DFT results

When Cu2S (P21/c) is measured, the density is 5.7 g/cm³ (chalcocite, monoclinic). When Cu2S (phase not stated) is measured, the cohesive energy is 3.55 eV per atom (heats of formation). According to r²SCAN+rVV10, Cu2S (space group P21/c) has a mass per unit volume of 6.08 g/cm³ and an E_coh per atom of 3.94 eV atom⁻¹.
According to r²SCAN+U, MnPdF3 (manganese palladium fluoride) (space group P4/mmm) has a mass per unit volume of 5.34 g/cm³, an energy above the convex hull of competing phases of 394 meV per atom and a N(EF) of 0.49 per eV per atom.
At the PBEsol, quasi-harmonic to first order level, ZrNbSi (space group P4/nmm) shows an average linear thermal expansion coefficient at room temperature (PBEsol) of 6.0 10⁻⁶/K, an average linear thermal expansion coefficient from 300 to 1000 K calculated with PBEsol of 6.5 10⁻⁶/K and a mode-averaged Grüneisen parameter at room temperature calculated with the PBEsol functional of 1.35.
At the r²SCAN+rVV10 level, lutetium oxide bromide (space group Pmmn) shows a modulus of rigidity (G) of 21 GPa and a tensile modulus of 53 GPa.
In the lab, GeTe (R3m) shows a bulk modulus of 36.7 GPa (resonant ultrasound spectroscopy at room temperature). According to r²SCAN+rVV10, germanium monotelluride (space group Pnma) has a bulk modulus K of 25 GPa.
At the DFT-r2SCAN level, the Cr-Mn compound CrMn (space group P4/nmm) shows a largest local moment of 3.72 Bohr magnetons, a magnetization of 0.00 T and an absolute DOS spin polarization at EF of 0.0 %.
At the DFT-r2SCAN level, the Ca-Y-Mg-Al compound Ca4Y2Mg3Al9 (space group R-3m) shows a mass per unit volume of 2.73 g/cm³, an energy above the convex hull of competing phases of 48 meV per atom, an E_coh per atom of 3.33 eV atom⁻¹ and a N(EF) of 0.49 per eV per atom.
At the r²SCAN+U level, CaCoTc2O6 (calcium cobalt technetium oxide) (space group Pmc21) shows a mass per unit volume of 5.92 g/cm³ and an energy above the convex hull of competing phases of 44 meV per atom.
At the DFT-r2SCAN level, Li3RhO3 (lithium rhodium oxide) (space group P1) shows a volume of 8.8 A^3/atom.
According to DFT-r2SCAN, chromous orthosilicate (space group Fddd) has an E_f of -2.34 eV atom⁻¹.
At the DFT-HSE06 level, KHg5Cl11 (space group C2/m) shows a calculated bandgap of 3.93 eV.
According to DFT-r2SCAN, Ca2GeO4 (space group Pnma) has an electronic contribution to the dielectric constant from r2SCAN of 3.01.
At the r²SCAN+U level, MnAlF5 (space group C2/c) shows a calculated smallest direct gap of 5.04 eV.
At the DFT-HSE06 level, CuEuTeF (space group P4/nmm) shows a calculated smallest direct gap of 2.24 eV.
According to DFT-r2SCAN, ZnEuSbH (space group P4/nmm) has a total magnetic moment per atom of 1.73 μB/atom.
According to DFT-HSE06, β-Zn2BaAs2 (space group I4/mmm) has a calculated smallest direct gap of 0.76 eV.